First-principles data

With a learned potential, on a structure that the potential relaxed and DFT didn't, we obtain for LiTiRuO$_4$ [Imm2, no. 44] a volume after relaxation with a machine-learning interatomic potential instead of DFT of 10.13 Å³ per atom, a formation energy from a machine-learning potential on its own relaxed structure without DFT relaxation of -2.262 eV/atom and an energy relative to competing phases from a machine-learning potential, on a geometry optimized with the potential but not with DFT of 24 meV/atom.
Calculations on Na4SiO4 [I-4] with a learned potential, on a structure that the potential relaxed and DFT didn't yield a volume after relaxation with a machine-learning interatomic potential instead of DFT of 15.19 Å³ per atom, a formation energy from a machine-learning potential on its own relaxed structure without DFT relaxation of -2.217 eV/atom and an energy relative to competing phases from a machine-learning potential, on a geometry optimized with the potential but not with DFT of 163 meV/atom. Experiment gives Na4SiO4 (P-1) a volume of 12.71 Å³/atom (diffraction). Experiment gives Na4SiO4 (monoclinic) a formation enthalpy of -2101.2 kJ/mol (298 K).
With a learned potential, on a structure that the potential relaxed and DFT didn't, we obtain for NbIr$_3$ [I4/mmm, no. 139] a volume after relaxation with a machine-learning interatomic potential instead of DFT of 14.70 Å³ per atom, a formation energy from a machine-learning potential on its own relaxed structure without DFT relaxation of -0.507 eV/atom and an energy relative to competing phases from a machine-learning potential, on a geometry optimized with the potential but not with DFT of 144 meV/atom. As measured, NbIr3 (Pm-3m) has a volume of 14.75 Å³/atom (diffraction).
Calculations on Cs$_4$CrF$_6$ [C2/m, no. 12] with a learned potential, on a structure that the potential relaxed and DFT didn't yield a volume after relaxation with a machine-learning interatomic potential instead of DFT of 24.52 Å³ per atom, a formation energy from a machine-learning potential on its own relaxed structure without DFT relaxation of -2.832 eV/atom and an energy relative to competing phases from a machine-learning potential, on a geometry optimized with the potential but not with DFT of 67 meV/atom.
Calculations on Li$_6$GaSi [Cm, no. 8] with a learned potential, on a structure that the potential relaxed and DFT didn't yield a volume after relaxation with a machine-learning interatomic potential instead of DFT of 15.21 Å³ per atom, a formation energy from a machine-learning potential on its own relaxed structure without DFT relaxation of -0.242 eV/atom and an energy relative to competing phases from a machine-learning potential, on a geometry optimized with the potential but not with DFT of 26 meV/atom.
With a learned potential, on a structure that the potential relaxed and DFT didn't, we obtain for ZnVO3 [R3c] a volume after relaxation with a machine-learning interatomic potential instead of DFT of 9.78 Å³ per atom, a formation energy from a machine-learning potential on its own relaxed structure without DFT relaxation of -2.156 eV/atom and an energy relative to competing phases from a machine-learning potential, on a geometry optimized with the potential but not with DFT of 67 meV/atom.
Calculations on Li$_2$Be$_{11}$H$_{24}$ [P$\bar{4}$, no. 81] with a learned potential, on a structure that the potential relaxed and DFT didn't yield a volume after relaxation with a machine-learning interatomic potential instead of DFT of 8.02 Å³ per atom, a formation energy from a machine-learning potential on its own relaxed structure without DFT relaxation of -0.141 eV/atom and an energy relative to competing phases from a machine-learning potential, on a geometry optimized with the potential but not with DFT of 17 meV/atom.
Calculations on CsC8P [C2/m] with a learned potential, on a structure that the potential relaxed and DFT didn't yield a volume after relaxation with a machine-learning interatomic potential instead of DFT of 17.13 Å³ per atom, a formation energy from a machine-learning potential on its own relaxed structure without DFT relaxation of -0.020 eV/atom and an energy relative to competing phases from a machine-learning potential, on a geometry optimized with the potential but not with DFT of 93 meV/atom.
With a learned potential, on a structure that the potential relaxed and DFT didn't, we obtain for Ba$_2$CoRuO$_6$ [Fm$\bar{3}$m, no. 225] a volume after relaxation with a machine-learning interatomic potential instead of DFT of 12.57 Å³ per atom, a formation energy from a machine-learning potential on its own relaxed structure without DFT relaxation of -2.027 eV/atom and an energy relative to competing phases from a machine-learning potential, on a geometry optimized with the potential but not with DFT of 46 meV/atom.
Calculations on Ba$_2$RuO$_5$ [P4/mmm, no. 123] with a learned potential, on a structure that the potential relaxed and DFT didn't yield a volume after relaxation with a machine-learning interatomic potential instead of DFT of 16.25 Å³ per atom, a formation energy from a machine-learning potential on its own relaxed structure without DFT relaxation of -2.039 eV/atom and an energy relative to competing phases from a machine-learning potential, on a geometry optimized with the potential but not with DFT of 101 meV/atom.
Calculations on K$_2$Cu$_2$NiO$_4$ [I4/mmm, no. 139] with a learned potential, on a structure that the potential relaxed and DFT didn't yield a volume after relaxation with a machine-learning interatomic potential instead of DFT of 15.66 Å³ per atom, a formation energy from a machine-learning potential on its own relaxed structure without DFT relaxation of -1.124 eV/atom and an energy relative to competing phases from a machine-learning potential, on a geometry optimized with the potential but not with DFT of 34 meV/atom.
With a learned potential, on a structure that the potential relaxed and DFT didn't, we obtain for Mg2FeTcO6 [R3] a volume after relaxation with a machine-learning interatomic potential instead of DFT of 10.31 Å³ per atom, a formation energy from a machine-learning potential on its own relaxed structure without DFT relaxation of -2.132 eV/atom and an energy relative to competing phases from a machine-learning potential, on a geometry optimized with the potential but not with DFT of 75 meV/atom.
Calculations on LiSc$_2$NbC$_2$ [P6$_3$/mmc, no. 194] with a learned potential, on a structure that the potential relaxed and DFT didn't yield a volume after relaxation with a machine-learning interatomic potential instead of DFT of 15.94 Å³ per atom, a formation energy from a machine-learning potential on its own relaxed structure without DFT relaxation of -0.536 eV/atom and an energy relative to competing phases from a machine-learning potential, on a geometry optimized with the potential but not with DFT of 44 meV/atom.
Calculations on NaSbB$_2$O$_6$ [C2/c, no. 15] with a learned potential, on a structure that the potential relaxed and DFT didn't yield a volume after relaxation with a machine-learning interatomic potential instead of DFT of 8.93 Å³ per atom, a formation energy from a machine-learning potential on its own relaxed structure without DFT relaxation of -2.167 eV/atom and an energy relative to competing phases from a machine-learning potential, on a geometry optimized with the potential but not with DFT of 126 meV/atom.
With a learned potential, on a structure that the potential relaxed and DFT didn't, we obtain for TlPdSb$_2$O$_8$ [P1, no. 1] a volume after relaxation with a machine-learning interatomic potential instead of DFT of 11.91 Å³ per atom, a formation energy from a machine-learning potential on its own relaxed structure without DFT relaxation of -1.146 eV/atom and an energy relative to competing phases from a machine-learning potential, on a geometry optimized with the potential but not with DFT of 58 meV/atom.
With a learned potential, on a structure that the potential relaxed and DFT didn't, we obtain for CuAlSi2N4 [Pc] a volume after relaxation with a machine-learning interatomic potential instead of DFT of 9.83 Å³ per atom, a formation energy from a machine-learning potential on its own relaxed structure without DFT relaxation of -1.073 eV/atom and an energy relative to competing phases from a machine-learning potential, on a geometry optimized with the potential but not with DFT of 67 meV/atom.
With a learned potential, on a structure that the potential relaxed and DFT didn't, we obtain for ZrNi4B2 [P42/mnm] a volume after relaxation with a machine-learning interatomic potential instead of DFT of 10.38 Å³ per atom, a formation energy from a machine-learning potential on its own relaxed structure without DFT relaxation of -0.470 eV/atom and an energy relative to competing phases from a machine-learning potential, on a geometry optimized with the potential but not with DFT of 70 meV/atom.
With a learned potential, on a structure that the potential relaxed and DFT didn't, we obtain for Cr$_7$O$_{10}$ [P$\bar{1}$, no. 2] a volume after relaxation with a machine-learning interatomic potential instead of DFT of 9.83 Å³ per atom, a formation energy from a machine-learning potential on its own relaxed structure without DFT relaxation of -2.171 eV/atom and an energy relative to competing phases from a machine-learning potential, on a geometry optimized with the potential but not with DFT of 101 meV/atom.
With a learned potential, on a structure that the potential relaxed and DFT didn't, we obtain for NdO$_4$H$_5$ [P2$_1$2$_1$2$_1$, no. 19] a volume after relaxation with a machine-learning interatomic potential instead of DFT of 8.57 Å³ per atom, a formation energy from a machine-learning potential on its own relaxed structure without DFT relaxation of -1.812 eV/atom and an energy relative to competing phases from a machine-learning potential, on a geometry optimized with the potential but not with DFT of 15 meV/atom.
With a learned potential, on a structure that the potential relaxed and DFT didn't, we obtain for Li$_3$NbSiN$_4$ [I$\bar{4}$, no. 82] a volume after relaxation with a machine-learning interatomic potential instead of DFT of 11.24 Å³ per atom, a formation energy from a machine-learning potential on its own relaxed structure without DFT relaxation of -0.937 eV/atom and an energy relative to competing phases from a machine-learning potential, on a geometry optimized with the potential but not with DFT of 118 meV/atom.
Calculations on PbBiFeS$_4$ [Cm, no. 8] with a learned potential, on a structure that the potential relaxed and DFT didn't yield a volume after relaxation with a machine-learning interatomic potential instead of DFT of 23.37 Å³ per atom, a formation energy from a machine-learning potential on its own relaxed structure without DFT relaxation of -0.349 eV/atom and an energy relative to competing phases from a machine-learning potential, on a geometry optimized with the potential but not with DFT of 128 meV/atom.
Calculations on Na$_6$Li$_4$Cr$_5$F$_{24}$ [I4$_1$/a, no. 88] with a learned potential, on a structure that the potential relaxed and DFT didn't yield a volume after relaxation with a machine-learning interatomic potential instead of DFT of 11.14 Å³ per atom, a formation energy from a machine-learning potential on its own relaxed structure without DFT relaxation of -3.029 eV/atom and an energy relative to competing phases from a machine-learning potential, on a geometry optimized with the potential but not with DFT of 28 meV/atom.
With a learned potential, on a structure that the potential relaxed and DFT didn't, we obtain for KCu$_2$VO$_5$ [P4mm, no. 99] a volume after relaxation with a machine-learning interatomic potential instead of DFT of 13.87 Å³ per atom, a formation energy from a machine-learning potential on its own relaxed structure without DFT relaxation of -1.557 eV/atom and an energy relative to competing phases from a machine-learning potential, on a geometry optimized with the potential but not with DFT of 141 meV/atom.
Calculations on BeBS2 [C2/m] with a learned potential, on a structure that the potential relaxed and DFT didn't yield a volume after relaxation with a machine-learning interatomic potential instead of DFT of 13.74 Å³ per atom, a formation energy from a machine-learning potential on its own relaxed structure without DFT relaxation of -0.768 eV/atom and an energy relative to competing phases from a machine-learning potential, on a geometry optimized with the potential but not with DFT of 157 meV/atom.
With a learned potential, on a structure that the potential relaxed and DFT didn't, we obtain for HgAu$_2$Se$_2$ [C2/m, no. 12] a volume after relaxation with a machine-learning interatomic potential instead of DFT of 24.39 Å³ per atom, a formation energy from a machine-learning potential on its own relaxed structure without DFT relaxation of -0.070 eV/atom and an energy relative to competing phases from a machine-learning potential, on a geometry optimized with the potential but not with DFT of 47 meV/atom.
With a learned potential, on a structure that the potential relaxed and DFT didn't, we obtain for CsKZrF$_6$ [F$\bar{4}$3m, no. 216] a volume after relaxation with a machine-learning interatomic potential instead of DFT of 21.52 Å³ per atom, a formation energy from a machine-learning potential on its own relaxed structure without DFT relaxation of -3.626 eV/atom and an energy relative to competing phases from a machine-learning potential, on a geometry optimized with the potential but not with DFT of 36 meV/atom.
Calculations on La$_3$CoO$_6$ [Cm, no. 8] with a learned potential, on a structure that the potential relaxed and DFT didn't yield a volume after relaxation with a machine-learning interatomic potential instead of DFT of 14.78 Å³ per atom, a formation energy from a machine-learning potential on its own relaxed structure without DFT relaxation of -3.037 eV/atom and an energy relative to competing phases from a machine-learning potential, on a geometry optimized with the potential but not with DFT of 131 meV/atom.
Calculations on RbLi4AlO4 [P-1] with a learned potential, on a structure that the potential relaxed and DFT didn't yield a volume after relaxation with a machine-learning interatomic potential instead of DFT of 11.68 Å³ per atom, a formation energy from a machine-learning potential on its own relaxed structure without DFT relaxation of -2.353 eV/atom and an energy relative to competing phases from a machine-learning potential, on a geometry optimized with the potential but not with DFT of 70 meV/atom.